Calculated properties

crystal, symmetry, case, measured, method, remark, result
GeP, -, "neutral P vacancy (site 3 of 3) in a sheet, 36-atom cell, Ge-rich", -, PBE, doubtful, formation energy E_f 1.7 eV
Bi4O4Cl3Br, Amm2, "2D sheet, thickness of 2 layers", -, PBE+D3, -, calculated lowest direct band-gap energy E_dir 2.565 eV
α-PbO2-type GeO2, -, -, "GeO2 (rutile, P42/mnm): band gap = 4.68 eV", HSE06, -, calculated bandgap 3.9 eV
Sn3GeSi8, P1, -, -, PBEsol, -, highest Γ-point phonon frequency of the simulation cell 497.6 1/cm; alloy formation enthalpy from the C2/m parent compounds GeSi2 and SnSi2 7.456 meV per atom
Rb2Pd3Se4, Fddd, "(010) surface, 5.5 Å film", -, PBEsol, -, mean NN distance 2.614 angstrom; film thickness (nucleus to nucleus) 3.762 angstrom; minimum nearest-neighbour distance 2.359 angstrom
α-SnO, -, "2D sheet, 1 monolayer", "SnO (P4/nmm): ionisation energy = 4.65 eV (film, p-type, measured in air, photoelectron spectroscopy in air)", r²SCAN+D3(BJ), -, ionization energy 5.7 eV
AlGa4N3P2, Cm, "C_N (next to 3 Al and 1 Ga), sublattice concentration 1/9", -, PBEsol, -, density of states N(E) averaged over approximately E_F ± 0.4 eV 0.069 states/eV per atom
TiNbCN, R3m, "Cl substituting for C, 14.3% Cl", -, r2SCAN, -, "length of lattice vector a 3.126 angstrom; c 15.38 angstrom; doped-site bond distance d_avg, averaged over the 6 nearest neighbours 2.491 angstrom; relative change in volume per atom 3.989 %"
Cd2CaC3N6, C2/m, "(010)-oriented surface, t_film = 10.7 Å", -, CHGNet 0.3.0 (machine-learned potential), -, surface energy σ 0.2 J/m^2
frankdicksonite (BaF2), -, "(111)-oriented surface, t_film = 14.4 Å", -, PBE, -, mean NN distance 2.685 angstrom; film thickness (nucleus to nucleus) 12.47 angstrom; minimum nearest-neighbour distance 2.673 angstrom
MgZn2-type Al2Hf, -, -, -, PBEsol, -, density of states N(E) averaged over approximately E_F ± 0.4 eV 0.354 states/eV per atom
Ag4GeCS6, Cm, -, -, PBE, -, θ_D^el 154.6 K
willemite-II Si3N4, I-43d, "neutral H_i, supercell of 28 atoms", "undoped Si3N4 (cubic spinel, Fd-3m): band gap = 4.8 eV (powder, soft X-ray absorption and emission spectroscopy)", GFN1-xTB (tight binding), -, calculated largest gap near E_F 4.183 eV; calculated E_gap (HOMO-LUMO) 0.000 eV
beta-GaSe, -, "2D sheet, thickness of 4 layers", "GaSe (P63/mmc): band gap = 3.5 eV (film, doped, 1 layer, 77 K, scanning tunnelling spectroscopy)", HSE06, -, calculated bandgap 2.0 eV
C15 Ir2Sr, -, "Ru_Ir, with 6.25% ruthenium", -, PBE, -, "length of lattice vector a 7.768 angstrom; doped-site bond distance d_avg, averaged over the 6 nearest neighbours 2.732 angstrom; relative change in volume per atom 0.635 %"
anduoite (RuAs2), -, "(100)-oriented surface, t_film = 10.9 Å", -, PBEsol, -, vacuum work function 4.8 eV
NiCoFe2, P4/mmm, "(110)-oriented surface, t_film = 8.1 Å", -, PBE, -, magnetic moment 2.0 μB per atom
SrCaGe, Pnma, "(100) surface, 8.2 Å film", -, PBE, -, surface energy σ 0.6 J/m^2
NaC, I4_1/acd, "(110)-oriented surface, t_film = 12.0 Å", -, HSE06@PBE, -, electron affinity χ 1.4 eV
W2MoC3, P-6m2, "P substituting for C (next to 3 Mo and 3 W), 8.33% P", -, r2SCAN, -, density of states N(E) averaged over approximately E_F ± 0.4 eV 0.159 states/eV per atom
NiSe, P4/nmm, "2D sheet, 1 monolayer", -, optB86b-vdW, doubtful, vacuum work function 5.1 eV
WTa2CN2, Amm2, "(010)-oriented surface, t_film = 8.8 Å", -, r2SCAN, -, vacuum work function 4.3 eV
wurtzite MgSe, P63mc, "(10-10) surface, 11.0 Å film", -, PBEsol, -, electron affinity χ 3.7 eV
NbSSe, P3m1, -, -, r2SCAN, doubtful, density of states N(E) averaged over approximately E_F ± 0.4 eV 0.678 states/eV per atom